r²SCAN predicts that Pt3Zn (space group I4/mmm) (using the Ir3Zn cell parameters) (remark: doubtful) has a Drude plasma energy (along c) of 4.740 eV. DD-PBE0 gives AlO4ScZn (space group Imma) (using the ScZnGaO4 cell parameters) a calculated band gap of 5.9 eV. PBEsol predicts that Ba2Ca8CdZn (space group I4/mmm) has a bulk modulus of 19 GPa. PET-MAD-S 1.6+D3(BJ) (machine-learned potential) predicts that F6LuRh (space group R-3) (remark: without LO-TO splitting) has a highest zone-center phonon of 587 cm⁻¹. HSE06 predicts that CaCu2Sn2 (space group C2/m) (-1% [001] uniaxial strain) has a lowest optical phonon at the zone centre (negative if imaginary) of 96.43 cm⁻¹. r²SCAN+SOC predicts that ordered AlSb0.75As0.25 (space group R-3m) (external pressure of 6 GPa) has a volume of 21 Å³ per atom. vdW-DF2 gives BaCoP2Pt (space group I-4m2) a volume of 22 Å³ per atom. SevenNet-0+D3(BJ) (machine-learned potential) gives CdMgS2Te2Zn2 (space group Cm) a formation energy of -0.7 eV per atom. PBEsol predicts that Mo3TaW2 (space group P4mm) (using the Ti2TaMo3 cell parameters) has a density of states within about 0.2 eV of the Fermi level of 0.488 states/eV per atom, a Drude plasma energy (mean over directions) of 7.259 eV, a Drude plasma energy (in the basal plane) of 7.386 eV, a Drude plasma energy (along c) of 6.997 eV, a resistivity times mean free path, ρλ (mean over directions) of 8.027 10⁻¹⁶ Ω m² and a resistivity times mean free path, ρλ (in the basal plane) of 7.939 10⁻¹⁶ Ω m². r²SCAN predicts that Ga2Te5 (space group I4/m) (+2.4% shear deformation between [001] and [110]) has an energy relative to the unstrained cell of 0.933 meV/atom and a shear stress of 0.384 GPa. When unstrained HfO2 (monoclinic, P21/c) is measured, the smallest direct gap is 5.61 eV (powder, 300 K, diffuse reflectance). mTASK gives monoclinic HfO2 (space group P21/c) (+1.12% shear strain between [001] and [010]) a calculated smallest direct gap of 5.778 eV. When Bi2O2Se (I4/mmm) is measured, the thermal conductivity is 1 W/(m K) (polycrystal, 295 K, measured total), the thermal conductivity is 1.74 W/(m K) (single crystal, in the basal plane, 300 K, frequency-domain thermoreflectance) and the thermal conductivity is 0.92 W/(m K) (single crystal, along c, 300 K, frequency-domain thermoreflectance). r²SCAN predicts that Bi2O2Se (space group I4/mmm) has a lowest optical phonon at the zone centre (negative if imaginary) of 17.58 cm⁻¹, a mean lattice thermal conductivity at 300 K of 1.641 W/(m K), a lattice thermal conductivity across the c axis at 300 K of 1.986 W/(m K), a lattice thermal conductivity along the c axis at 300 K of 0.951 W/(m K) and a mean lattice thermal conductivity at 300 K with a single isotope of each element of 1.646 W/(m K). r²SCAN50 gives Ca3NP (space group P63/mmc) a calculated smallest direct gap of 3.623 eV. r²SCAN predicts that Cu2GeSTe3Zn (space group Cm) (+1.2% [010] uniaxial strain) (remark: without LO-TO splitting) has a highest zone-center phonon of 301 cm⁻¹. MACE-MPA-0 (machine-learned potential) gives Y2CuGa (space group P4/mmm) a bulk modulus of 72 GPa. LDA gives BiGa2S4Sb (space group P2) (remark: doubtful: the cell and its end members may not have kept one structure) an energy of mixing from GaBiS2 and GaSbS2 in the P2/c structure of -0.393 meV/atom. r²SCAN+SOC predicts that GeRu3Zn2 (space group P2/m) has a density of states within about 0.4 eV of the Fermi level of 0.982 states/eV per atom. N12 gives Cu3SiZr2 (space group R-3m) (using the Zr2Rh3Si cell parameters) a calculated band gap of 0.0 eV. B1WC gives BeCu2GeS4 (space group I-42m) a volume of 17 Å³ per atom. Experiment gives NbTe2 (C2/m) a volume of 26.20 Å³/atom (diffraction). rev-vdW-DF2 predicts that 1T-NbTe2 has a volume of 27 Å³ per atom. PET-OMAD-S+D3(BJ) (machine-learned potential) predicts that TiSe2Br2 (space group C2/m) (remark: without LO-TO splitting) has a highest zone-center phonon of 331 cm⁻¹. PBEsol gives MgPdPt4Sb (space group P4/mmm) a phonon-limited resistivity at 300 K of 11 μΩ cm. HSE06 gives In4S2Se3 (space group C2/m) a density of states within about 0.2 eV of the Fermi level of 0.219 states/eV per atom. r²SCAN gives AsBaRh2 (space group R-3m) a resistivity times mean free path, ρλ (in the basal plane) of 16.52 10⁻¹⁶ Ω m². HSE06 gives BaGa2MgZn (space group I-4m2) (+1% [110] uniaxial strain) a density of states within about 0.2 eV of the Fermi level of 0.389 states/eV per atom, an energy relative to the unstrained cell of 0.424 meV/atom and a uniaxial stress, positive in tension of 0.572 GPa. PBEsol predicts that Ti5TaIr2 (space group P-4m2) (remark: without LO-TO splitting) has a highest zone-center phonon of 331 cm⁻¹. TM predicts that CuHfZr (space group I4mm) has a density of states within about 0.2 eV of the Fermi level of 0.553 states/eV per atom and a mean Fermi velocity of 3.684 10⁵ m/s. PET-MAD-S 1.6 (machine-learned potential) gives AlCTiW (space group P-3m1) a bulk modulus of 156 GPa. r²SCAN gives Al3Hf2Pt (space group Cmmm) a density of 10.21 g/cm³, a mean distance to the nearest neighbour of 2.832 Å, a lattice constant a of 4.028 Å, a lattice constant b of 12.46 Å, a lattice constant c of 4.103 Å and a mean distance from the Hf site to its 12 nearest neighbours of 2.916 Å. LDA gives Cu2Hf3Zn (space group P4/mmm) a calculated band gap of 0.0 eV. PET-OMAD-S (machine-learned potential) gives Cu3KP2Rb2 (space group R-3m) a bulk modulus of 25 GPa. HISS predicts that AgAlAuY (space group Imm2) has a calculated band gap of 0.0 eV.